1. monoclinic Ti₆O₁₁ [C2/m]: r2SCAN formation energy -3.23 eV per atom; vs expt.: Ti6O11 (P-1): formation enthalpy = -5248.1 kJ/mol (298 K)
2. orthorhombic Nb₂FeCoB₂ [Pmc2₁], nonmagnetic calculation: r2SCAN bulk modulus 280 GPa
3. orthorhombic cadmium selenate [Cmcm]: r²SCAN+rVV10 shear modulus 25 GPa, Young's modulus 65 GPa
4. orthorhombic CsCdAlSe₃ [P222₁]: r2SCAN volume 29.8 Å³ per atom
5. CsAuI2 [I41/amd]: HSE06 theoretical least direct gap 3.87 eV
6. tetragonal Ba₂Cu₃O₄Br₂ [I4/mmm], compare: mixture: PBE against the same mixture energy in PBE above the mixture of its competing phases -6 meV per atom
7. rhombohedral H₂SiO [R3̄]: r²SCAN+D4 density 1.34 g/cm³, energy above competing phases 87 meV/atom
8. gamma-copper(I) chloride: HSE06 theoretical band gap 2.41 eV; vs expt.: band gap = 3.4 eV
9. cristobalite-type boron phosphate: DD-r²SCANH theoretical band gap 12.10 eV
10. tetragonal CsTl₂NbSe₄ [I4̄2m]: r²SCAN+rVV10 bulk modulus 21 GPa
11. tetragonal KNi₂Se₂ [I4/mmm], compare: mixture: PBE volume in PBE 20.70 Å³ per atom, formation energy in PBE -0.515 eV per atom, largest moment on an atom in PBE 0.77 μB; vs expt.: volume = 20.49 Å³/atom (300 K, diffraction)
12. triclinic As₈P₈Te₄ [P1̄]: r2SCAN (remark: the crystal is unstable) energy given off on taking up O2 5.99 eV per molecule